AuI (P42/ncm)
functional: HSE06
computed direct band gap: 3.49 eV
ρ<sub>calc</sub>: 6.65 g/cm³
E<sub>hull</sub> (compound itself excluded from the hull): -89 meV per atom
measured: AuI (P42/n): density = 8.25 g/cm³

V<sub>4</sub>O<sub>7</sub>F<sub>6</sub> (No. 146)
functional: r2SCAN+U
computed band gap: 3.14 eV

Cs2TlGaF6 (Fm-3m)
functional: PBE
E<sub>f</sub>: -2.59 eV atom⁻¹

Zr<sub>4</sub>Mn<sub>5</sub>Ni<sub>3</sub> (No. 38)
functional: r2SCAN
E<sub>f</sub>: -0.24 eV atom⁻¹

AgInP<sub>2</sub>Se<sub>6</sub> (No. 163)
functional: r2SCAN
magnetic moment: 0.00 Bohr magnetons per atom

Au3In2 (P-3m1)
functional: r2SCAN
ρ<sub>calc</sub>: 12.85 g/cm³
E<sub>hull</sub> (compound itself excluded from the hull): 6 meV per atom
cohesive energy per atom: 3.23 eV atom⁻¹
total DOS at the Fermi energy: 0.26 per eV per atom

Cr<sub>3</sub>VCl<sub>8</sub> (No. 12)
functional: r2SCAN+rVV10
magnetic moment: 0.58 Bohr magnetons per atom

SmTbMn2O6 (Pmc21)
functional: r2SCAN+U+rVV10
ρ<sub>calc</sub>: 7.44 g/cm³
E<sub>hull</sub> (compound itself excluded from the hull): 1 meV per atom

Na<sub>4</sub>HgO<sub>3</sub> (No. 12)
functional: r2SCAN
magnetic moment: 0.00 Bohr magnetons per atom

MnUO4 (Imma)
functional: r2SCAN+U+rVV10
ρ<sub>calc</sub>: 7.73 g/cm³
E<sub>hull</sub> (compound itself excluded from the hull): -28 meV per atom
measured: density = 7.57 g/cm³ (X-ray density)

GdAg<sub>2</sub> (No. 139)
functional: r2SCAN+rVV10
volume per atom: 21.3 Å³ per atom
measured: volume = 21.84 Å³/atom (diffraction)

Heusler ScNi<sub>2</sub>Sn
functional: r2SCAN
elastic shear modulus: 59 GPa
elastic modulus (E): 155 GPa

Ti4SnB4S (P-6m2)
functional: PBE
magnetic moment: 0.00 Bohr magnetons per atom

Cs3InCl6 (Fm-3m)
functional: r2SCAN
magnetic moment: 0.00 Bohr magnetons per atom

α-gallium oxide
functional: r2SCAN+rVV10
volume per atom: 9.6 Å³ per atom
measured: Ga2O3 (C2/m): volume = 10.44 Å³/atom (273 K, diffraction)

YGeTe<sub>3</sub> (No. 148)
functional: r2SCAN+rVV10
magnetic moment: 0.00 Bohr magnetons per atom